First-principles data

Ga3Li3PdSn2 (space group P-62m, No. 189); PET-MAD-S 1.6 (machine-learned potential); Voigt–Reuss–Hill shear modulus: 26.75 GPa; Hill-averaged Young's modulus: 68.26 GPa; C11: 86.46 GPa; C12: 44.81 GPa; C13: 34.87 GPa; C33: 63.55 GPa
Zr4Pt4SnGeSi2 (space group Pm), +2.4% uniaxial strain along [001], other dimensions held; DFT (PBEsol) (remark: doubtful); electron effective mass m*: 1.08 m_e
C4H8N10O8 (space group P-1); HSE06+D3(BJ); mean atomic volume: 10 Å3/atom; vs experiment: volume = 9.79 Å³/atom (296 K, diffraction)
SrI2 (space group R-3m); BEEF-vdW; compression modulus: 9 GPa
CS14 (space group R-3m), at 6 GPa; r2SCAN+D4; electron effective mass m*: 0.60 m_e
Cu3SbTe4 (space group P-43m); DFT (PBEsol); optical reflectance for 589 nm light: 41.17 %; n at 589 nm: 2.868; 589 nm extinction coefficient: 2.131; n at 193 nm: 1.480; 193 nm extinction coefficient: 1.857
GeHgLi2S3Se (space group Cc, No. 9); DFT (r2SCAN); mean atomic volume: 22 Å3/atom
Nb5Zn (space group P4/mmm, No. 123); DFT (PBEsol); mean atomic volume: 17 Å3/atom